DFT results

CsAgC2 in P4_2/mmc, tetragonal
functional: LDA
remark: doubtful: it relaxed to a cell whose proportions differ from the given one's by over 8%
calculated lowest direct band-gap energy E_dir: 2.107 eV

β-tetrathiafulvalene (C6H4S4), P = 1.5 GPa
functional: MVS
remark: doubtful
average electron effective mass: 2.57 m0

C6H5FN2O2 in P21/c
functional: r2SCAN+D3(BJ)
remark: doubtful
directionally averaged hole effective mass (harmonic mean): 3.663 m0

Fe3Zn in Fm-3m, cubic
functional: optPBE-vdW
DOS within ~0.2 eV of E_F: 1.060 states/eV per atom
average v_F: 2.090 10⁵ m/s
spin polarization near the Fermi level: -60.58 %
maximum local spin moment: 2.397 μB

Br in C2/m, monoclinic, P = 6 GPa
functional: rVV10
volume per atom: 25.9 A^3/atom
observed: Br (Cmce) at ambient pressure: volume 32.57 Å³/atom (123 K, diffraction)

MnPtCoAl in F-43m, cubic
functional: OFR2
DOS within ~0.2 eV of E_F: 0.205 states/eV per atom
average v_F: 7.793 10⁵ m/s
spin polarization near the Fermi level: 98.16 %
maximum local spin moment: 3.459 μB

SnPtO4 in Cmmm, orthorhombic
functional: PBEsol
volume per atom: 11.5 A^3/atom

Cr5Co in Cmmm, orthorhombic
functional: PET-OMat-S (machine-learned potential)
volume per atom: 11.5 A^3/atom

C2Cl4N3P in Cmcm, orthorhombic, biaxially strained by +1.5% in the (010) plane
functional: r2SCAN+D4
volume per atom: 19.9 A^3/atom

TaMo8 in I4/mmm, tetragonal
functional: SevenNet-0 (machine-learned potential)
isotropic shear modulus μ (Hill approximation): 31.39 GPa
E_VRH: 90.16 GPa
C11: 288.1 GPa
C12: 203.9 GPa
C13: 207.8 GPa
C33: 309.4 GPa

TaMnNi5Rh in Pmmm, orthorhombic, ε_[010] = -1.6%, uniaxial
functional: r2SCAN
maximum first-shell Mn–neighbour separation r_max: 2.586 Å
mean ε_trans: 0.458 %

SrGeF6 in Fm-3m, cubic
functional: PBEsol+D3(BJ)-ATM
total (electronic + ionic) dielectric constant: 4.6